Calculated properties

At the PBEsol level, InPO$_4$ (indium orthophosphate) (Cmmm) (+5.4% shear strain between [010] and [100]) (remark: without LO-TO splitting) shows a highest Γ-point phonon frequency of 841 cm^-1.
At the PBEsol level, ordered In$_{0.2}$Ga$_{0.8}$Bi (I-4m2) (on the lattice of InGa4Sb5) shows an average DOS within approximately ±0.2 eV of the Fermi level of 0.082 states/eV per atom.
At the r2SCAN+SOC level, A15 Ta$_3$Au (Pm-3n) (-1% biaxial strain in the (001) plane) shows a V/N of 17.4 Å³/atom. In the lab, unstrained Ta3Au (Pm-3n) shows a volume of 17.78 Å³/atom (diffraction).
At the r2SCAN level, AuInSb$_2$ (P4mm) (remark: doubtful) shows an average v$_F$ of 9.186 10⁵ m/s.
At the r2SCAN level, PdCuZn$_4$ (C2/m) shows a bulk resistivity at room temperature of 6.7 μΩ-cm.
At the r2SCAN level, ordered Mg$_3$In$_{0.5}$Al$_{0.5}$ (P4/mmm) (remark: doubtful: the k-mesh, or the interpolation on it, may be too coarse) shows an average DOS within approximately ±0.2 eV of the Fermi level of 0.369 states/eV per atom.
At the HSE06 level, NbZrTi2N4 (Pmm2) shows an average DOS within approximately ±0.2 eV of the Fermi level of 0.348 states/eV per atom.
At the DD-RSH-CAM+SOC level, Bi$_2$TeO$_6$ (Ccce) shows a computed band-gap energy of 3.29 eV.